[DFT-PBEsol] Al₃CuNi (P3m1): volume per atom = 14 Å³/atom
[DFT-PBEsol] Cu4SiP10 (R3m): volume per atom = 16 Å³/atom
[PET-OMAD-S (machine-learned potential)] 4H-barium ruthenium trioxide: volume per atom = 13 Å³/atom [expt.: BaRuO3 (R-3m): volume = 13.78 Å³/atom (diffraction)]
[SevenNet-0 (machine-learned potential)] In2GaAlSb4 (P3m1), -2.4% biaxial strain in the (11-20) plane: volume per atom = 33 Å³/atom
[DFT-PBEsol] Cu₂CeSiGe (I4mm): volume per atom = 16 Å³/atom
[PET-OMat-S+D3(BJ) (machine-learned potential)] lithium niobate-type zinc metagermanate, -2% equibiaxial strain in (101̄0): volume per atom = 10 Å³/atom
[vdW-DF-C09] Au₅Ag₉ (P3m1): volume per atom = 17 Å³/atom
[PET-OMat-S (machine-learned potential)] Mn3PtNi8 (P4/mmm): volume per atom = 12 Å³/atom
[SevenNet-l3i5 (machine-learned potential)] WSnO₅ (Pm): volume per atom = 14 Å³/atom
[DFT-PBEsol] GaSb (gallium(III) antimonide) (I4̄m2): volume per atom = 23 Å³/atom
[BKS (force field)] SiO₂ (silicon(IV) oxide) (C2/c), uniaxial [001] strain of +1.6% (remark: doubtful: it relaxed to a cell whose proportions differ from the given one's by over 8%): volume per atom = 13 Å³/atom [expt.: unstrained SiO2 (C2/c): volume = 17.22 Å³/atom (diffraction)]
[DFT-PBEsol] Co₈Nb₂TaTi (R3m), -3% equibiaxial strain in (0001): volume per atom = 12 Å³/atom